According to r2SCAN, Zr3PO [R-3] (R-3 order with 62% unlike pairs) has a density of states within about 0.4 eV of the Fermi level of 0.510 states/eV per atom and an energy relative to the R-3 order with 25% unlike pairs of 44.34 meV/atom.
At the SevenNet-0 (machine-learned potential) level, BaCa2AlO4F [I4/mcm] shows a formation energy of -3.13 eV/atom.
According to PBEsol, ordered YGa0.5Al0.5 [No. 123] has a density of states within about 0.2 eV of the Fermi level of 0.377 states/eV per atom, a mean Fermi velocity of 4.891 10⁵ m/s, a shear modulus (Hill average) of 35.40 GPa, a Young's modulus (Hill average) of 90.95 GPa, an elastic constant C11 of 90.49 GPa and an elastic constant C12 of 60.27 GPa.
At the vdW-DF2 level, Ba2SrCu3As3 [No. 155] (ε_[11-20] = -0.5%, uniaxial) shows a computed band gap of 0.00 eV.
According to r2SCAN, Os2Au5Si [No. 55] has a volume of 16.2 Å³/atom.
At the r2SCAN level, In2Ga2PSb3 [No. 156] (ε_biax = -1.6% in the (0001) plane) shows an energy relative to the unstrained cell of 5.418 meV/atom and a mean in-plane stress, positive in tension of -1.841 GPa.
At the r2SCAN level, ScRh [P4/mmm] shows a volume of 16.5 Å³/atom. Measurements on ScRh (Pm-3m) find a volume of 16.45 Å³/atom (diffraction).
According to PBEsol, GaAl5P4As2 [No. 8] (ε_biax = +2% in the (001) plane) has a hole mass (harmonic mean over directions) of 0.337 m_e, an energy relative to the unstrained cell of 7.306 meV/atom and a mean in-plane stress, positive in tension of 2.733 GPa.
According to HSE06+D3(BJ), ZrSn3S5Te3 [No. 156] (remark: doubtful: it includes the strain energy of another functional's geometry) has a formation energy of -0.62 eV/atom.
At the SG4 level, Cu3Rh [No. 194] shows a density of states within about 0.2 eV of the Fermi level of 0.850 states/eV per atom.
According to MACE-MPA-0 (machine-learned potential), Au3In [No. 59] (ε_biax = +2.25% in the (001) plane) has an energy relative to the unstrained cell of 3.708 meV/atom and a mean in-plane stress, positive in tension of 1.339 GPa.
At the PET-OMat-S (machine-learned potential) level, Sr3NbN3 [Cmcm] (on the lattice of Ca3NbN3) shows a shear modulus (Hill average) of 50.26 GPa, a Young's modulus (Hill average) of 132.7 GPa, a Poisson's ratio (Hill average) of 0.320, a longitudinal speed of sound in a polycrystal of 5.899 km/s, a transverse speed of sound in a polycrystal of 3.037 km/s and an elastic Debye temperature of 391.3 K.
According to r²SCAN+rVV10, Mn3Pt12Cu [No. 123] has a formation energy of -0.43 eV/atom.
At the HSE06 level, Mg4IrPtAl2 [No. 187] (ε_biax = +1% in the (0001) plane) shows a volume of 17.7 Å³/atom.
At the LDA level, Pb4SnS3Se2 [I4/mmm] (at 1 GPa) shows a volume of 24.9 Å³/atom.
According to PBEsol, UNi4In [F-43m] (+1.5% uniaxial strain along [110]) has a net magnetic moment of 0.05 μB/atom.